Simulation summary

Formula & Space group & Method & Remark & Characteristic Debye temperature Θ [K] & measured \\
\hline
MnGa$_{4}$ & Im$\bar{3}$m & HSE & - & 374 & Debye temperature 389 K (cubic PtHg4 type, calorimetric, relaxation calorimetry) \\
hexagonal Co$_{3}$CeB$_{2}$ & P6/mmm & HSEsol & - & 572 & Debye temperature 505 K (calorimetric, T^3 term of low-temperature specific heat) \\
cubic Y$_{2}$O$_{3}$ & Ia$\bar{3}$ & B3LYP & - & 496 & Debye temperature 487.1 K (cubic, polycrystal, 298 K, from elastic constants, resonance) \\
rock-salt RbCl & Fm$\bar{3}$m & r²SCANh & - & 174 & Debye temperature 165 K (calorimetric, limit T to 0 K) \\
spinel CdCr2Se4 & Fd-3m & HSE06+D3 & D3 may have made this false & 264 & Debye temperature 237 K (polycrystal, calorimetric, low-temperature heat capacity) \\
rock-salt VO & Fm$\bar{3}$m & HSE06+D3 & - & 686 & Debye temperature 614 K \\
fluorite-type SrF$_{2}$ & - & HSEsol & - & 383 & Debye temperature 382 K (fluorite, low-temperature limit) \\
matlockite-type BaClF & P4/nmm & HSEsol & - & 252 & - \\